Simulation summary

Pt2Mo-type VNi2 (Immm), (110) surface, 6.1 Å film / DFT (PBEsol) / calculated band gap E_g: 0.00 eV
CoNiGeSi (010) surface (Pmc21), 11.8 Å film / PET-OMat-S (machine-learned potential) / surface formation energy: 1.88 J m⁻²
Li7BiO6 (R3) / PBE0+D3(BJ)-ATM / calculated E_gap (HOMO-LUMO): 4.445 eV
La2GeBr2 (R-3m) / rev-vdW-DF2 / mean atomic volume: 33.2 A^3/atom
CuSn3O4 (Pmm2), 2D sheet, 1 layer / PBE+D3(BJ) / nearest-neighbor distance averaged over all atoms: 2.073 Å / geometric thickness (center to center of the outermost atoms): 2.450 Å / a: 3.951 Å / unit cell dimension b: 7.355 Å
Zr5CN4 (R-3m), neutral N vacancy (site 2 of 2), 30-atom cell / DFT (PBEsol) / near-Fermi-level density of states (DOS, window half-width ≈ 0.4 eV): 0.306 states/eV per atom
Zn5S3Te2 (C2), (100) surface, 8.9 Å film / DFT (PBE) (remark: doubtful: it includes the strain energy of another functional's geometry) / surface formation energy: 0.72 J m⁻²
MnFeGe2 (P21) / DFT (PBE) / a: 4.709 Å / unit cell dimension b: 4.713 Å / lattice parameter c: 4.714 Å / ρ: 8.127 g/cc / nearest-neighbor distance averaged over all atoms: 2.389 Å / ∠(a, c) of the conventional cell: 90.40 deg
B2Te5 (I4/m), (100) surface, 11.5 Å film / PBEsol+D3(BJ) / CBM depth below vacuum: 4.26 eV
potassium fluoride (KF) (Fm-3m), (001) surface plane, 15.9 Å film / DFT (PBEsol) / CBM depth below vacuum: 0.69 eV
Al2PAs (11-20) surface (R3m), 6.0 Å film / HSE06@PBE / calculated band gap E_g: 1.01 eV
ZnCdGeSiO6 (R3) / DFT (PBEsol) / mean atomic volume: 10.2 A^3/atom
3R-tungsten disulphide (R3m), 2D sheet, 1 layer / PBE+D3(BJ) / VBM depth below vacuum: 5.69 eV [experiment: WS2 (R3m): ionisation energy 5.74 eV (film, 1 layer)]
calcium orthoplumbate (Ca2PbO4) (Pbam), V_{Pb}⁰, 28-atom cell / HSE06 hybrid DFT (remark: doubtful) / calculated largest eigenvalue gap in the neighborhood of the Fermi level: 0.980 eV [experiment: Ca2PbO4 (Pbam): optical gap 2.94 eV (from a Tauc plot, at an unstated temperature, by diffuse reflectance, on a powder)]
LaAc (P4/mmm) / PET-OMat-S (machine-learned potential) / compression modulus: 23 GPa
MnFeCoNi5 (P4/mmm), Cr substituting for Mn, 1 in 4 / DFT (PBEsol) / near-Fermi-level density of states (DOS, window half-width ≈ 0.4 eV): 0.989 states/eV per atom / spin polarization near the Fermi level: -6.90 % / net magnetic moment of the simulation cell (spin only): 37.56 μB / maximum site-projected spin moment: 3.113 μB
boron phosphide (BP) (I-4m2), As_{P}, under +1.6% of biaxial strain in the (001) plane, 1 in 16 / PBE+D3 / substitution energy E_sub: 0.82 eV
RuCoSi2 (P21) / DFT (PBEsol) / a: 4.569 Å / unit cell dimension b: 4.571 Å / lattice parameter c: 4.576 Å / ρ: 7.513 g/cc / nearest-neighbor distance averaged over all atoms: 2.330 Å / ∠(a, c) of the conventional cell: 90.20 deg
ZnHfO3 (R3c) / MACE-MPA-0+D3(BJ) (machine-learned potential) / mean atomic volume: 11.7 A^3/atom
HfSSe (P-3m1), sheet, 2 layers / GLLB-SC / calculated smallest valence-to-conduction band gap at the same k-point: 2.414 eV
HfZr2TiO8 (C222), Hf_{Zr}⁰, 36-atom cell, from the pure elements / r2SCAN+rVV10 / ΔE_f: -0.21 eV
Mg3Cu3Ag2 (C222) / DFT-LDA / mean atomic volume: 14.7 A^3/atom
CdSiNSb (11-20) surface (P3m1), 3.9 Å film / DFT-LDA (remark: doubtful: it includes the strain energy of another functional's geometry) / surface formation energy: 0.45 J m⁻²
PdAs2 (Pa-3) / PET-OMat-S (machine-learned potential) / mean atomic volume: 18.7 A^3/atom [experiment: volume 17.87 Å³/atom (diffraction)]